Relaxed structures from a DFT study of interstitial N in PbSe (Fm-3m)

They can include metastable forms and reference structures, such as a clean host or a free molecule. Learned potentials proposed many of the starting structures, and made any amorphous part.

A periodic cell (NPb27Se27, charge -1), relaxed in r2SCAN+rVV10:
55
Lattice="9.2109 0 -9.2109 0 9.2109 -9.2109 9.2109 9.2109 0" pbc="T T T"
Se 12.164 12.343 -15.472
Se 15.271 15.456 -15.464
Se 9.144 9.235 -15.413
Pb 9.222 6.188 -15.332
Pb 6.161 9.266 -15.284
Pb 12.301 9.268 -15.335
Pb 15.218 12.432 -15.25
N 14.563 12.938 -13.06
Se 9.194 6.109 -12.379
Se 12.241 9.25 -12.355
Pb 12.375 12.428 -12.416
Se 12.167 15.457 -12.361
Pb 12.305 6.191 -12.267
Se 6.081 9.116 -12.341
Pb 9.245 9.237 -12.263
Pb 3.142 9.264 -12.268
Se 9.17 12.246 -12.347
Pb 15.296 15.132 -12.334
Pb 9.205 15.348 -12.261
Pb 6.201 12.218 -12.223
Se 15.728 12.01 -11.919
Se 9.157 3.047 -9.257
Se 12.182 6.173 -9.27
Se 15.287 9.147 -9.253
Se 3.003 9.236 -9.277
Se 9.146 9.195 -9.274
Se 12.232 12.31 -9.253
Se 9.133 15.332 -9.279
Pb 9.219 0.046 -9.202
Se 6.04 6.103 -9.23
Pb 9.207 6.146 -9.215
Pb 3.091 6.186 -9.203
Pb 6.164 9.239 -9.18
Pb 12.322 9.273 -9.219
Se 6.068 12.243 -9.247
Pb 9.239 12.296 -9.191
Pb 6.16 15.348 -9.217
Pb 6.103 3.098 -9.022
Pb 3.052 3.144 -6.162
Se 2.999 6.202 -6.21
Se 9.152 6.175 -6.236
Pb 12.271 6.24 -6.155
Se 6.066 9.246 -6.177
Se 12.211 9.271 -6.209
Se 9.171 12.314 -6.185
Se 6.097 3.112 -6.051
Pb 9.188 3.111 -6.131
Pb 6.157 6.19 -6.121
Pb 9.204 9.278 -6.102
Pb 0.202 3.107 -3.116
Se 3.171 3.117 -3.121
Se 6.083 6.067 -3.131
Pb 6.154 9.092 -3.053
Se 9.167 9.152 -3.128
Pb 3.087 3.114 -0.026

A periodic cell (NPb64Se64, charge +1, atomic moments summing to 1.4 μB), relaxed in r2SCAN+rVV10:
129
Lattice="-12.2813 0 12.2813 0 12.2813 12.2813 -12.2813 12.2813 0" pbc="T T T"
Pb -0.284 3.052 3.037
Se -3.202 3.071 3.072
Se -6.17 6.132 3.074
Pb -9.232 6.183 3.093
Pb -12.285 9.235 3.067
Se -9.207 9.224 3.065
Pb -6.143 9.192 3.071
Se -12.252 12.34 3.055
Se -6.172 3.076 6.129
Se -3.088 6.148 6.138
Pb -0.005 6.148 6.143
Pb -15.349 9.215 6.143
Se -12.28 9.233 6.132
Pb -9.209 9.234 6.145
Se -6.147 9.213 6.139
Pb -3.068 9.214 6.144
Pb -18.409 12.281 6.138
Se -15.346 12.287 6.131
Pb -12.263 12.312 6.124
Se -9.2 12.344 6.106
Se -12.306 15.373 6.149
Pb -9.229 3.096 6.183
Pb -6.146 6.147 6.153
Pb -12.299 6.165 6.155
Se -9.228 6.177 6.168
Pb -6.123 12.272 6.15
Pb -15.365 15.357 6.169
Pb -9.176 15.334 6.421
Pb -12.279 3.075 9.226
Se -9.204 3.067 9.239
Pb -6.137 3.066 9.191
Pb -15.351 6.146 9.209
Se -12.282 6.142 9.221
Pb -9.21 6.145 9.236
Se -6.147 6.14 9.21
Pb -3.07 6.147 9.211
Se -15.352 9.211 9.209
Pb -12.285 9.212 9.204
Se -9.211 9.214 9.211
Pb -6.134 9.208 9.213
Se -3.072 9.213 9.209
Se -18.419 12.28 9.202
Pb -15.339 12.273 9.201
Se -12.275 12.286 9.2
Pb -9.204 12.26 9.225
Se -6.142 12.284 9.21
Se -15.354 15.352 9.211
Pb -12.309 15.358 9.22
Se -12.285 18.428 9.219
Se -9.216 15.358 9.339
Se -21.484 12.248 12.238
Se -18.389 15.341 12.245
Se -12.262 3.066 12.327
Pb -18.417 6.138 12.279
Se -15.354 6.134 12.278
Pb -12.272 6.135 12.3
Se -9.209 6.113 12.332
Se -18.421 9.204 12.279
Pb -15.344 9.201 12.272
Se -12.278 9.211 12.279
Pb -9.208 9.222 12.263
Se -6.144 9.209 12.284
Pb -3.067 9.207 12.273
Pb -18.384 12.253 12.259
Se -15.344 12.278 12.276
Pb -12.267 12.279 12.272
Se -9.202 12.281 12.276
Pb -6.125 12.27 12.28
Se -3.069 12.282 12.279
Pb -21.408 15.275 12.314
Pb -15.322 15.347 12.279
Se -6.142 15.345 12.28
Se -12.273 15.357 12.299
Pb -18.413 18.421 12.28
Se -15.355 18.42 12.284
Pb -12.286 18.425 12.285
Se -9.22 18.414 12.301
Se -12.281 21.489 12.283
Pb -9.206 21.474 12.283
Pb -9.205 15.358 12.353
N -20.864 14.721 14.731
Pb -9.197 6.424 15.342
Se -15.358 9.215 15.349
Pb -12.314 9.229 15.348
Se -18.379 12.245 15.339
Pb -21.399 12.304 15.275
Se -12.275 12.311 15.346
Se -6.139 12.281 15.344
Pb -18.442 15.281 15.288
Se -15.382 15.347 15.342
Se -18.483 18.394 15.343
Se -15.357 21.492 15.349
Pb -15.37 6.173 15.352
Se -12.312 6.163 15.362
Pb -6.124 9.228 15.353
Se -9.217 9.348 15.354
Pb -15.323 12.281 15.35
Pb -9.217 12.352 15.363
Pb -12.32 15.375 15.367
Se -9.265 15.401 15.402
Pb -6.213 15.363 15.354
Pb -15.369 18.427 15.353
Se -12.317 18.453 15.361
Pb -15.358 24.539 15.351
Se -21.896 15.755 15.752
Se -12.285 9.23 18.418
Se -15.347 12.292 18.416
Pb -12.281 12.288 18.424
Se -9.21 12.317 18.414
Se -18.475 15.347 18.398
Pb -15.36 15.357 18.422
Se -12.314 15.37 18.443
Pb -18.439 18.42 18.418
Se -15.373 18.424 18.415
Se -21.509 18.452 18.439
Se -18.426 21.492 18.416
Pb -21.492 21.514 18.455
Pb -12.286 9.214 21.487
Pb -15.343 12.275 21.49
Se -12.279 12.291 21.483
Pb -9.202 12.283 21.476
Pb -18.397 15.351 21.51
Se -15.354 15.352 21.49
Se -18.426 18.417 21.487
Pb -21.493 18.457 21.511
Se -21.492 21.497 21.494
Pb -18.414 21.486 21.487
Pb -15.358 15.348 24.538
Pb -24.556 24.554 24.553

A periodic cell (NPb64Se64, atomic moments summing to 0.7 μB), relaxed in r2SCAN+rVV10:
129
Lattice="-12.2813 0 12.2813 0 12.2813 12.2813 -12.2813 12.2813 0" pbc="T T T"
Se -3.183 3.056 3.08
Pb -0.185 3.064 3.08
Se -6.1 6.124 3.057
Se -9.189 9.071 3.079
Pb -9.167 12.024 3.066
Se -12.285 12.241 3.101
Se -6.151 3.063 6.145
Se -9.191 6.113 6.124
Pb -6.122 6.138 6.108
Se -3.046 6.134 6.134
Pb -15.336 9.201 6.139
Se -12.264 9.19 6.15
Se -6.121 9.207 6.139
Pb -9.212 3.042 6.168
Pb -9.196 9.187 6.164
Se -15.342 12.268 6.154
Pb -12.274 12.271 6.151
Se -9.212 12.253 6.18
Pb -15.354 15.339 6.155
Se -12.291 15.326 6.185
Pb -9.156 15.357 6.389
Pb -12.251 3.065 9.226
Se -9.18 3.084 9.209
Pb -6.127 3.077 9.177
Pb -15.331 6.143 9.197
Se -12.255 6.135 9.214
Pb -9.191 6.14 9.165
Se -6.11 6.151 9.192
Pb -18.39 9.217 9.2
Se -15.322 9.213 9.212
Pb -12.26 9.209 9.215
Se -9.182 9.216 9.216
Pb -6.108 9.229 9.195
Se -3.042 9.216 9.211
Pb -21.474 12.289 9.235
Se -18.402 12.283 9.218
Pb -15.333 12.285 9.215
Se -12.26 12.275 9.237
Pb -9.191 12.261 9.229
Se -6.115 12.287 9.216
Pb -12.279 15.348 9.235
Se -15.325 15.355 9.22
Pb -15.32 18.426 9.196
Se -12.248 18.419 9.215
Se -9.184 15.352 9.344
Se -9.167 6.211 12.206
Pb -6.087 6.178 12.234
Se -18.332 15.369 12.237
Pb -15.343 3.074 12.284
Se -12.22 3.08 12.34
Pb -18.399 6.146 12.263
Se -15.32 6.146 12.276
Pb -12.271 6.147 12.268
Pb -21.466 9.206 12.268
Se -18.396 9.218 12.275
Pb -15.328 9.22 12.28
Se -12.254 9.21 12.289
Pb -9.188 9.245 12.285
Se -6.109 9.227 12.275
Pb -24.529 12.291 12.314
Pb -18.399 12.288 12.277
Se -15.328 12.284 12.291
Pb -12.267 12.279 12.299
Se -9.186 12.302 12.309
Pb -6.114 12.299 12.278
Se -3.041 12.289 12.29
Pb -15.314 15.357 12.302
Se -12.228 15.352 12.311
Se -6.097 15.359 12.296
Pb -21.423 15.461 12.349
Se -15.314 18.434 12.27
Pb -12.251 18.423 12.276
Se -9.173 18.434 12.269
Pb -15.32 21.503 12.28
Se -12.246 21.49 12.289
Se -21.456 12.321 12.355
Pb -9.189 15.347 12.359
N -20.88 16.051 14.639
Pb -18.58 15.454 15.223
Pb -21.413 18.346 15.207
Pb -15.343 6.134 15.341
Se -12.222 6.09 15.344
Pb -18.384 9.203 15.341
Se -9.183 9.218 15.342
Pb -6.128 9.225 15.342
Se -18.44 12.253 15.342
Pb -15.324 18.397 15.341
Se -18.342 18.455 15.332
Se -15.325 9.201 15.351
Pb -12.254 9.184 15.359
Pb -9.213 12.245 15.37
Pb -15.365 12.294 15.357
Se -12.292 12.25 15.379
Se -6.14 12.272 15.357
Pb -12.318 15.325 15.363
Se -9.245 15.309 15.397
Pb -6.186 15.346 15.357
Se -15.349 15.354 15.353
Pb -9.196 18.345 15.351
Se -12.243 18.393 15.353
Se -15.329 21.484 15.351
Pb -12.286 21.465 15.36
Pb -15.347 24.54 15.359
Se -21.826 14.938 15.753
Pb -15.334 9.205 18.419
Se -12.257 9.188 18.426
Pb -18.429 12.299 18.397
Se -15.345 12.275 18.43
Pb -12.281 12.26 18.44
Pb -15.365 15.342 18.405
Se -18.441 15.361 18.442
Pb -24.53 18.388 18.405
Se -21.461 18.362 18.382
Pb -18.406 18.416 18.395
Se -15.33 18.411 18.42
Pb -12.269 18.401 18.417
Pb -21.476 21.453 18.413
Se -18.407 21.487 18.42
Pb -18.415 24.555 18.419
Se -9.205 12.243 18.467
Se -12.294 15.329 18.456
Pb -15.332 12.286 21.498
Se -12.251 12.28 21.522
Pb -18.38 15.361 21.496
Se -15.321 15.356 21.504
Pb -21.467 18.439 21.482
Se -18.397 18.429 21.476
Pb -24.54 21.489 21.498
Se -21.464 21.497 21.497

A periodic cell (NPb64Se64, charge +2, atomic moments summing to 0.7 μB), relaxed in r2SCAN+rVV10:
129
Lattice="-12.2813 0 12.2813 0 12.2813 12.2813 -12.2813 12.2813 0" pbc="T T T"
Pb -0.291 3.051 3.036
Se -3.201 3.066 3.077
Se -6.18 6.126 3.077
Pb -9.243 6.176 3.094
Pb -3.095 6.169 3.076
Pb -12.293 9.229 3.064
Se -9.214 9.205 3.062
Pb -6.148 9.182 3.074
Se -12.239 12.341 3.057
Se -6.193 3.065 6.131
Se -3.094 6.143 6.142
Pb -0.015 6.138 6.145
Pb -15.351 9.207 6.149
Se -12.279 9.228 6.127
Pb -9.211 9.23 6.147
Se -6.153 9.206 6.139
Pb -3.07 9.208 6.149
Pb -18.408 12.269 6.144
Se -15.352 12.28 6.133
Pb -12.274 12.311 6.125
Se -9.206 12.351 6.088
Pb -9.237 3.089 6.19
Pb -6.146 6.139 6.163
Pb -12.31 6.162 6.157
Se -9.235 6.174 6.17
Pb -6.123 12.261 6.153
Pb -15.373 15.351 6.178
Se -12.324 15.365 6.162
Pb -9.172 15.328 6.425
Se -9.217 3.058 9.245
Pb -6.152 3.057 9.193
Se -12.289 6.132 9.224
Pb -9.22 6.139 9.238
Se -6.162 6.132 9.216
Pb -3.084 6.138 9.216
Se -15.36 9.203 9.208
Pb -12.299 9.205 9.199
Se -9.218 9.208 9.209
Pb -6.138 9.198 9.216
Se -3.079 9.204 9.208
Pb -0.018 9.206 9.203
Pb -9.216 12.247 9.227
Se -18.426 12.268 9.202
Pb -15.349 12.266 9.201
Se -12.281 12.277 9.2
Se -6.151 12.276 9.209
Pb -3.069 12.263 9.209
Se -15.369 15.344 9.216
Pb -6.125 15.341 9.235
Pb -12.331 15.35 9.217
Se -12.296 18.421 9.223
Pb -9.227 18.455 9.226
Se -9.236 15.353 9.329
Se -21.489 12.236 12.246
Se -18.4 15.325 12.248
Se -12.266 3.06 12.336
Se -15.366 6.12 12.283
Pb -12.288 6.129 12.298
Se -18.433 9.191 12.285
Pb -15.353 9.188 12.269
Se -12.282 9.206 12.279
Pb -9.217 9.208 12.252
Se -6.155 9.192 12.288
Pb -3.076 9.197 12.27
Pb -18.391 12.237 12.257
Se -15.35 12.264 12.278
Pb -12.282 12.269 12.263
Se -9.209 12.267 12.275
Pb -6.129 12.253 12.278
Se -3.074 12.274 12.284
Pb -0.007 12.262 12.265
Pb -21.426 15.253 12.323
Pb -15.334 15.335 12.284
Pb -9.218 15.348 12.347
Se -6.157 15.332 12.288
Pb -3.091 15.337 12.258
Se -12.278 15.351 12.305
Pb -18.422 18.405 12.283
Se -15.365 18.41 12.288
Pb -12.305 18.418 12.279
Se -9.229 18.401 12.301
Pb -6.145 18.409 12.279
Se -12.285 21.484 12.283
Pb -9.215 21.46 12.28
Se -9.218 6.092 12.352
N -20.93 14.709 14.765
Pb -9.2 6.442 15.342
Se -15.363 9.209 15.349
Pb -12.328 9.22 15.344
Se -18.393 12.24 15.339
Pb -21.416 12.298 15.275
Pb -15.333 12.273 15.35
Se -12.276 12.295 15.345
Se -6.138 12.276 15.343
Pb -18.465 15.262 15.285
Se -15.402 15.34 15.347
Se -18.505 18.385 15.344
Se -15.359 21.487 15.349
Se -12.311 6.151 15.364
Se -9.219 9.346 15.35
Pb -9.224 12.348 15.365
Pb -12.339 15.364 15.36
Se -9.272 15.386 15.395
Pb -6.217 15.357 15.36
Pb -15.379 18.422 15.354
Se -12.329 18.444 15.363
Pb -18.399 21.5 15.355
Pb -15.367 24.53 15.355
Se -21.907 15.796 15.769
Se -12.283 9.217 18.413
Se -15.352 12.286 18.418
Pb -12.289 12.274 18.425
Se -9.219 12.304 18.41
Se -18.49 15.34 18.401
Pb -15.367 15.349 18.427
Se -12.324 15.36 18.441
Se -21.519 18.436 18.429
Pb -18.441 18.413 18.424
Se -15.38 18.413 18.416
Se -18.432 21.485 18.416
Pb -21.493 21.504 18.465
Se -12.283 12.283 21.485
Pb -9.208 12.271 21.476
Se -15.366 15.344 21.495
Pb -12.295 15.348 21.504
Se -18.439 18.405 21.489
Pb -15.364 18.419 21.493
Se -21.499 21.49 21.493
Pb -18.418 21.474 21.489

A periodic cell (NPb64Se64, charge -1), relaxed in r2SCAN+rVV10:
129
Lattice="-12.2813 0 12.2813 0 12.2813 12.2813 -12.2813 12.2813 0" pbc="T T T"
Se -3.2 3.06 3.098
Pb -0.183 3.074 3.084
Se -6.125 6.135 3.074
Se -9.205 9.06 3.1
Pb -12.283 9.184 3.099
Pb -9.189 12.07 3.078
Se -12.305 12.231 3.121
Pb -6.14 0.001 6.139
Se -6.139 3.075 6.142
Pb -12.267 6.123 6.149
Se -9.192 6.126 6.14
Pb -6.127 6.145 6.121
Se -6.13 9.213 6.147
Pb -9.213 3.05 6.179
Se -3.051 6.138 6.152
Pb -15.342 9.205 6.151
Se -12.274 9.194 6.177
Pb -9.204 9.199 6.172
Pb -3.063 9.205 6.15
Se -9.214 12.245 6.2
Se -15.346 12.276 6.165
Pb -12.268 12.279 6.17
Se -12.302 15.331 6.207
Pb -15.351 15.352 6.169
Pb -9.186 15.367 6.359
Pb -12.242 3.068 9.248
Se -9.171 3.089 9.179
Pb -6.135 3.084 9.188
Pb -15.332 6.142 9.212
Se -12.258 6.14 9.23
Pb -9.187 6.129 9.189
Se -6.11 6.154 9.201
Pb -18.404 9.22 9.213
Se -15.329 9.216 9.227
Pb -12.259 9.217 9.236
Se -9.189 9.219 9.231
Pb -6.12 9.225 9.206
Se -3.044 9.218 9.226
Pb -21.479 12.304 9.247
Se -18.404 12.289 9.224
Pb -15.331 12.291 9.231
Pb -9.196 12.275 9.245
Se -6.12 12.291 9.224
Pb -12.275 15.35 9.247
Se -15.326 15.358 9.227
Pb -15.326 18.425 9.207
Se -12.255 18.423 9.232
Se -12.264 12.278 9.256
Se -9.193 15.353 9.372
Se -9.173 6.22 12.22
Pb -6.092 6.179 12.235
Se -18.324 15.369 12.221
Pb -15.334 3.077 12.293
Se -12.254 3.081 12.349
Pb -18.41 6.143 12.285
Pb -12.264 6.14 12.297
Se -15.324 6.151 12.292
Pb -21.47 9.209 12.299
Se -18.396 9.224 12.289
Pb -15.33 9.221 12.298
Se -12.261 9.211 12.314
Pb -9.19 9.237 12.314
Se -6.111 9.233 12.286
Pb -24.528 12.305 12.33
Se -21.459 12.284 12.345
Pb -18.399 12.289 12.288
Se -15.328 12.284 12.308
Pb -12.259 12.285 12.316
Se -9.185 12.294 12.327
Pb -6.122 12.309 12.294
Se -3.046 12.29 12.301
Pb -15.311 15.356 12.305
Se -12.247 15.351 12.328
Se -6.113 15.364 12.295
Se -15.312 18.436 12.289
Pb -12.24 18.424 12.303
Se -9.18 18.428 12.3
Pb -15.325 21.509 12.298
Se -12.257 21.495 12.31
Pb -9.195 15.353 12.363
Pb -21.375 15.46 12.425
N -20.802 16.047 14.639
Pb -18.584 15.466 15.225
Pb -21.378 18.26 15.231
Se -18.338 18.491 15.344
Pb -15.338 6.14 15.36
Se -12.267 6.094 15.361
Pb -18.408 9.214 15.355
Se -15.337 9.212 15.366
Pb -12.251 9.178 15.379
Se -9.187 9.242 15.363
Pb -6.147 9.242 15.356
Se -12.294 12.24 15.395
Pb -9.214 12.247 15.388
Se -18.443 12.274 15.353
Pb -15.367 12.299 15.369
Se -6.147 12.288 15.365
Pb -12.301 15.331 15.388
Se -9.229 15.312 15.402
Pb -6.191 15.348 15.355
Se -15.316 15.358 15.355
Pb -15.31 18.4 15.36
Se -12.252 18.393 15.375
Pb -9.204 18.354 15.358
Se -15.339 21.49 15.367
Pb -15.361 24.547 15.368
Se -21.854 14.958 15.754
Pb -18.442 12.305 18.405
Se -15.352 12.281 18.442
Se -18.441 15.365 18.439
Pb -15.363 15.351 18.412
Pb -24.534 18.391 18.412
Se -21.465 18.388 18.439
Pb -18.407 18.421 18.421
Se -15.331 18.418 18.435
Pb -21.483 21.467 18.42
Se -18.412 21.492 18.433
Se -12.268 9.192 18.451
Pb -12.278 12.272 18.454
Se -9.208 12.251 18.473
Se -12.296 15.335 18.482
Pb -15.333 12.293 21.512
Se -12.263 12.282 21.539
Pb -18.396 15.365 21.498
Se -15.323 15.358 21.506
Pb -21.467 18.431 21.505
Se -18.395 18.432 21.499
Pb -24.537 21.497 21.518
Se -21.469 21.502 21.513

A periodic cell (NPb64Se64, charge -1), relaxed in r2SCAN+rVV10 with forces of up to 0.15 eV/Å left:
129
Lattice="-12.2813 0 12.2813 0 12.2813 12.2813 -12.2813 12.2813 0" pbc="T T T"
Pb -9.179 9.185 0.026
Se -3.069 3.068 3.07
Se -6.129 6.117 3.08
Pb -12.256 9.217 3.074
Se -9.177 9.179 3.122
Pb -6.123 9.195 3.084
Pb -15.329 12.281 3.084
Se -12.238 12.281 3.063
Pb -9.178 12.26 3.102
Pb -9.214 3.077 6.137
Se -6.139 3.07 6.142
Pb -3.081 3.071 6.129
Pb -12.271 6.148 6.145
Se -9.202 6.146 6.147
Pb -6.141 6.137 6.146
Se -3.063 6.144 6.147
Pb -15.339 9.213 6.149
Se -15.344 12.282 6.142
Pb -12.263 12.286 6.114
Se -9.222 12.294 6.112
Se -12.282 15.363 6.134
Se -12.263 9.217 6.153
Pb -9.2 9.23 6.177
Se -6.128 9.211 6.173
Pb -18.402 12.28 6.159
Pb -6.158 12.281 6.167
Se -12.336 12.295 9.149
Se -9.213 15.425 9.138
Pb -12.275 3.07 9.217
Se -9.211 3.069 9.213
Pb -6.163 3.068 9.209
Pb -15.348 6.146 9.221
Se -12.275 6.149 9.217
Pb -9.208 6.141 9.223
Se -6.133 6.143 9.222
Pb -3.073 6.152 9.22
Pb -18.415 9.216 9.229
Se -15.336 9.212 9.226
Pb -12.267 9.213 9.222
Pb -6.158 9.231 9.243
Se -3.064 9.215 9.22
Se -18.427 12.282 9.243
Pb -15.374 12.286 9.223
Se -15.353 15.361 9.209
Pb -12.309 15.382 9.179
Se -12.277 18.436 9.215
Se -9.21 9.212 9.268
Pb -21.493 12.281 9.281
Se -6.114 12.292 9.252
Pb -9.306 12.386 9.373
N -9.912 12.988 11.577
Pb -12.116 12.384 12.183
Pb -9.332 15.201 12.153
Pb -15.355 3.08 12.278
Se -12.276 3.071 12.28
Se -9.184 6.004 12.303
Se -15.338 6.148 12.29
Pb -12.266 6.14 12.281
Pb -9.194 9.024 12.298
Se -18.366 9.184 12.311
Pb -15.314 9.232 12.288
Se -12.221 9.211 12.28
Se -6.079 9.174 12.314
Pb -24.492 12.283 12.281
Se -21.449 12.253 12.321
Pb -18.387 12.264 12.305
Se -15.381 12.295 12.269
Pb -5.932 12.301 12.266
Se -2.92 12.279 12.297
Pb -21.495 15.289 12.281
Se -18.425 15.33 12.286
Pb -15.378 15.336 12.277
Se -6.133 15.314 12.272
Se -12.349 15.426 12.274
Pb -18.396 18.407 12.292
Se -15.34 18.427 12.289
Pb -12.256 18.448 12.285
Pb -6.149 18.402 12.29
Se -9.211 18.453 12.28
Pb -15.32 21.484 12.29
Se -12.239 21.506 12.293
Se -8.814 11.913 12.678
Pb -12.282 3.068 15.329
Pb -12.245 9.235 15.332
Pb -15.321 12.282 15.33
Se -21.486 15.325 15.345
Pb -18.425 15.344 15.347
Pb -6.167 15.321 15.326
Pb -12.283 15.354 15.35
Pb -9.201 18.396 15.338
Pb -15.346 6.139 15.352
Se -12.27 6.145 15.357
Se -15.314 9.213 15.363
Se -9.177 9.172 15.41
Se -18.383 12.263 15.383
Se -12.237 12.293 15.378
Se -6.094 12.259 15.392
Se -15.346 15.347 15.357
Se -9.218 15.309 15.353
Pb -21.484 18.405 15.376
Se -18.407 18.408 15.367
Pb -15.342 18.419 15.353
Se -12.265 18.424 15.363
Pb -18.411 21.499 15.359
Se -15.318 21.488 15.369
Pb -9.224 12.298 15.563
Pb -12.272 6.151 18.419
Pb -15.345 9.218 18.426
Se -12.269 9.218 18.427
Se -15.346 12.282 18.419
Pb -12.277 12.288 18.43
Pb -21.491 15.333 18.39
Se -18.413 15.348 18.427
Pb -15.356 15.347 18.416
Se -12.279 15.358 18.426
Se -21.482 18.425 18.43
Pb -18.419 18.418 18.431
Se -15.344 18.422 18.429
Se -18.401 21.485 18.448
Pb -21.482 21.482 18.453
Se -9.186 12.278 18.57
Pb -12.275 9.231 21.499
Pb -15.345 12.287 21.491
Se -12.262 12.291 21.51
Pb -18.42 15.353 21.49
Se -15.347 15.358 21.494
Pb -21.485 18.448 21.515
Se -18.41 18.423 21.509
Se -21.476 21.506 21.528

A periodic cell (NPb64Se64, charge -1), relaxed in r2SCAN+rVV10:
129
Lattice="-12.2813 0 12.2813 0 12.2813 12.2813 -12.2813 12.2813 0" pbc="T T T"
Pb -3.072 3.067 0.007
Pb -6.143 6.131 0.014
Pb -12.27 12.274 0.017
Pb -9.216 9.204 0.07
Se -3.077 3.06 3.072
Pb -0.002 3.07 3.072
Se -6.118 6.091 3.082
Pb -12.22 9.205 3.073
Se -9.182 9.164 3.108
Pb -6.11 9.172 3.1
Pb -9.213 12.203 3.076
Se -12.293 12.274 3.069
Se -6.148 3.024 6.141
Se -3.071 6.121 6.142
Se -12.267 9.195 6.135
Se -9.223 12.236 6.13
Pb -6.15 12.246 6.142
Se -15.368 12.264 6.136
Pb -12.284 12.268 6.132
Pb -15.357 15.333 6.139
Se -12.291 15.34 6.14
Se -9.209 6.091 6.172
Pb -6.144 6.104 6.151
Pb -15.342 9.191 6.16
Pb -9.196 9.174 6.181
Se -6.125 9.171 6.171
Pb -9.216 15.314 6.157
Pb -12.283 3.068 9.214
Se -9.217 3.059 9.21
Se -12.286 6.131 9.212
Se -6.148 6.122 9.222
Pb -3.077 6.136 9.214
Pb -9.213 6.151 9.248
Pb -18.413 9.189 9.232
Se -15.36 9.201 9.211
Pb -12.27 9.206 9.195
Se -9.233 9.209 9.188
Pb -6.17 9.19 9.245
Se -3.082 9.201 9.208
Pb -0.008 9.21 9.217
Pb -9.214 12.248 9.19
Se -18.436 12.264 9.211
Pb -15.364 12.271 9.208
Se -12.298 12.281 9.197
Se -6.143 12.261 9.211
Pb -3.073 12.266 9.215
Pb -18.432 15.333 9.216
Se -15.36 15.342 9.212
Se -9.218 15.34 9.211
Pb -6.149 15.332 9.216
Pb -12.285 15.352 9.205
Se -12.289 18.416 9.21
Pb -9.21 18.396 9.233
Se -12.353 9.217 12.218
Se -9.235 12.34 12.205
Se -12.287 3.067 12.28
Pb -9.214 3.07 12.286
Se -15.354 6.131 12.284
Pb -12.275 6.143 12.294
Se -9.233 6.129 12.317
Pb -6.167 6.151 12.306
Se -18.436 9.195 12.312
Pb -15.377 9.206 12.303
Se -6.132 9.211 12.316
Pb -3.072 9.21 12.283
Se -21.503 12.275 12.275
Pb -18.437 12.266 12.292
Se -15.371 12.282 12.272
Pb -12.312 12.309 12.257
Pb -6.138 12.271 12.287
Se -3.083 12.279 12.278
Se -18.427 15.341 12.281
Se -6.141 15.341 12.285
Pb -15.363 15.352 12.286
Se -12.291 15.364 12.276
Pb -9.211 15.369 12.303
Se -15.362 18.416 12.281
Pb -12.28 18.441 12.289
Se -9.216 18.422 12.297
Se -12.277 21.49 12.293
Pb -9.325 9.312 12.45
N -9.921 9.902 14.654
Pb -12.124 9.312 15.247
Pb -9.334 12.122 15.238
Se -12.254 6.129 15.338
Se -15.384 9.207 15.34
Se -6.154 12.222 15.336
Se -12.365 12.341 15.335
Se -9.224 15.362 15.347
Pb -18.226 21.493 15.334
Pb -15.323 6.149 15.359
Se -18.437 12.233 15.352
Pb -15.381 12.246 15.356
Se -21.489 15.204 15.36
Pb -18.413 15.313 15.356
Se -15.359 15.34 15.352
Pb -6.161 15.309 15.356
Pb -12.268 15.369 15.357
Pb -21.501 18.221 15.351
Se -18.396 18.36 15.365
Pb -15.337 18.396 15.36
Se -12.274 18.423 15.353
Pb -9.199 18.377 15.372
Se -15.22 21.478 15.361
Pb -15.356 24.555 15.353
Se -8.828 8.821 15.742
Pb -12.268 6.151 18.405
Pb -15.33 9.191 18.405
Se -12.256 9.21 18.44
Se -9.236 12.221 18.417
Se -15.359 12.261 18.425
Pb -12.284 12.27 18.432
Se -18.424 15.31 18.429
Pb -15.356 15.333 18.422
Se -12.286 15.339 18.428
Pb -9.216 15.308 18.409
Pb -18.429 18.399 18.425
Se -15.351 18.398 18.428
Pb -12.278 18.411 18.426
Pb -18.452 24.51 18.405
Se -21.488 18.359 18.456
Se -18.401 21.447 18.455
Pb -21.52 21.49 18.626
Se -12.293 12.279 21.486
Se -15.359 15.341 21.493
Se -18.422 18.395 21.502
Pb -15.355 18.413 21.497
Pb -21.499 24.553 21.496
Se -21.491 21.477 21.632

A periodic cell (NPb27Se27, charge +1, atomic moments summing to 1.4 μB), relaxed in r2SCAN+rVV10 with forces of up to 0.29 eV/Å left:
55
Lattice="9.2109 0 -9.2109 0 9.2109 -9.2109 9.2109 9.2109 0" pbc="T T T"
Se 9.178 9.184 -15.354
Se 15.463 15.257 -15.407
Pb 9.247 6.207 -15.303
Pb 12.259 9.194 -15.336
Se 12.219 12.289 -15.334
Pb 12.58 15.258 -15.295
Pb 9.195 3.079 -12.256
Pb 6.147 6.117 -12.258
Se 6.138 9.179 -12.3
Se 12.27 9.189 -12.266
Pb 9.201 9.251 -12.268
Se 9.203 12.333 -12.313
Pb 12.274 12.258 -12.255
Se 15.345 12.255 -12.304
Pb 12.269 18.413 -12.274
Se 9.214 6.169 -12.243
Se 12.282 15.329 -12.24
Pb 9.231 15.39 -12.131
Se 6.141 6.113 -9.256
Pb 9.189 6.141 -9.313
Pb 15.293 12.233 -9.261
Pb 9.172 12.289 -9.259
Pb 12.249 3.047 -9.212
Se 9.178 3.089 -9.2
Pb 3.071 6.127 -9.182
Se 12.267 6.122 -9.18
Se 3.042 9.191 -9.185
Pb 6.094 9.187 -9.238
Se 9.181 9.23 -9.193
Pb 12.245 9.185 -9.183
Se 15.333 9.183 -9.223
Pb 18.394 9.238 -9.235
Se 6.121 12.255 -9.218
Se 12.25 12.267 -9.193
Se 9.208 15.376 -9.218
N 8.346 5.329 -6.307
Se 6.056 2.93 -6.157
Pb 9.083 3.023 -6.173
Pb 6.029 6.005 -6.176
Se 6.156 9.094 -6.162
Pb 15.281 9.151 -6.155
Pb 9.108 9.508 -6.152
Pb 6.075 12.208 -6.164
Se 2.977 6.11 -6.106
Se 9.624 6.54 -6.086
Se 12.213 9.162 -6.118
Pb 12.236 12.232 -6.131
Se 9.159 12.398 -6.143
Pb 6.11 3.036 -3.079
Se 3.055 3.057 -3.06
Se 6.165 6.113 -3.125
Pb 6.125 9.191 -3.078
Se 9.204 9.251 -3.085
Pb 3.122 6.125 -3.026
Pb 6.106 6.115 -0.036
